compound & space group & functional & remark & result & lab value \\
\hline
CdPb$_3$Se$_4$ & #166 & GFN1-xTB (tight binding) & - & polycrystalline shear modulus in the Voigt-Reuss-Hill approximation 25.24 GPa; modulus of elasticity (Hill average) 67.92 GPa; C$_{11}$ 107.4 GPa; C$_{12}$ 52.49 GPa; C$_{13}$ 61.36 GPa; C$_{33}$ 95.51 GPa & - \\
Tl$_4$Rh$_3$ & #166 & PET-OMat-S (machine-learned potential) & - & polycrystalline shear modulus in the Voigt-Reuss-Hill approximation 27.17 GPa; modulus of elasticity (Hill average) 73.81 GPa; C$_{11}$ 125.7 GPa; C$_{12}$ 74.98 GPa; C$_{13}$ 65.44 GPa; C$_{33}$ 120.0 GPa & - \\
ordered In$_{0.4}$Ga$_{0.6}$As$_{0.6}$Sb$_{0.4}$ & #160 & PET-OMAD-S (machine-learned potential) & - & polycrystalline shear modulus in the Voigt-Reuss-Hill approximation 24.19 GPa; modulus of elasticity (Hill average) 62.69 GPa; C$_{11}$ 86.13 GPa; C$_{12}$ 32.93 GPa; C$_{13}$ 30.11 GPa; C$_{33}$ 103.0 GPa & - \\
AuCuAgSn & Ama2 & PET-OMat-S (machine-learned potential) & - & polycrystalline shear modulus in the Voigt-Reuss-Hill approximation 16.50 GPa; modulus of elasticity (Hill average) 46.22 GPa; ν$_H$ 0.401; polycrystalline longitudinal sound velocity 2.987 km s⁻¹; aggregate shear-wave velocity V$_S$ 1.217 km s⁻¹; Debye temperature from elastic wave velocities 156.1 K & - \\
ordered Hf$_{0.75}$Ti$_{0.25}$Se$_2$ & #166 & r²SCAN+D3(BJ) & - & polycrystalline shear modulus in the Voigt-Reuss-Hill approximation 18.34 GPa; modulus of elasticity (Hill average) 46.80 GPa; C$_{11}$ 123.5 GPa; C$_{12}$ 25.62 GPa; C$_{13}$ 9.20 GPa & - \\
Ir2Cu5 & R-3m & PET-OMat-S (machine-learned potential) & - & polycrystalline shear modulus in the Voigt-Reuss-Hill approximation 79.40 GPa; modulus of elasticity (Hill average) 208.0 GPa; C$_{11}$ 337.2 GPa; C$_{12}$ 128.7 GPa; C$_{13}$ 108.9 GPa; C$_{33}$ 281.8 GPa & - \\
W$_2$Ta$_3$ & #139 & PET-MAD-S 1.6 (machine-learned potential) & - & polycrystalline shear modulus in the Voigt-Reuss-Hill approximation 56.48 GPa; modulus of elasticity (Hill average) 152.7 GPa; C$_{11}$ 232.9 GPa; C$_{12}$ 140.4 GPa; C$_{13}$ 142.7 GPa; C$_{33}$ 228.6 GPa & Ta0.6W0.4 (alloy, Im-3m): Young's modulus 290 GPa (polycrystal, powder metallurgy, read from smoothed curve) \\
AlCo$_4$Mn$_2$Ge & #123 & PET-OMat-S (machine-learned potential) & - & polycrystalline shear modulus in the Voigt-Reuss-Hill approximation 104.5 GPa; modulus of elasticity (Hill average) 270.2 GPa; C$_{11}$ 382.0 GPa; C$_{12}$ 99.34 GPa; C$_{13}$ 173.0 GPa; C$_{33}$ 304.0 GPa & - \\
Al$_6$NiRu$_5$ & #65 & PET-OMat-S (machine-learned potential) & - & polycrystalline shear modulus in the Voigt-Reuss-Hill approximation 101.8 GPa; modulus of elasticity (Hill average) 258.7 GPa; ν$_H$ 0.271; polycrystalline longitudinal sound velocity 6.553 km s⁻¹; aggregate shear-wave velocity V$_S$ 3.675 km s⁻¹; Debye temperature from elastic wave velocities 513.6 K & - \\
ZnHgMgS$_3$ & #156 & PET-MAD-S 1.6+D3(BJ) (machine-learned potential) & - & polycrystalline shear modulus in the Voigt-Reuss-Hill approximation 19.98 GPa; modulus of elasticity (Hill average) 54.28 GPa; C$_{11}$ 89.75 GPa; C$_{12}$ 51.90 GPa; C$_{13}$ 44.64 GPa; C$_{33}$ 114.8 GPa & - \\
V2PdPtGe2 & Pmc21 & MACE-MPA-0 (machine-learned potential) & not the ground state & polycrystalline shear modulus in the Voigt-Reuss-Hill approximation 63.05 GPa; modulus of elasticity (Hill average) 167.8 GPa; ν$_H$ 0.331; polycrystalline longitudinal sound velocity 4.939 km s⁻¹; aggregate shear-wave velocity V$_S$ 2.483 km s⁻¹; Debye temperature from elastic wave velocities 337.3 K & - \\
Li$_2$O & #225 & optB88-vdW & - & polycrystalline shear modulus in the Voigt-Reuss-Hill approximation 70.84 GPa; modulus of elasticity (Hill average) 165.2 GPa; C$_{11}$ 205.1 GPa; C$_{12}$ 21.25 GPa; C$_{44}$ 59.46 GPa & Young's modulus 140 GPa (ceramic), C11 202 GPa (300 K, inelastic neutron scattering), C12 21.5 GPa (300 K, inelastic neutron scattering), C44 67 GPa \\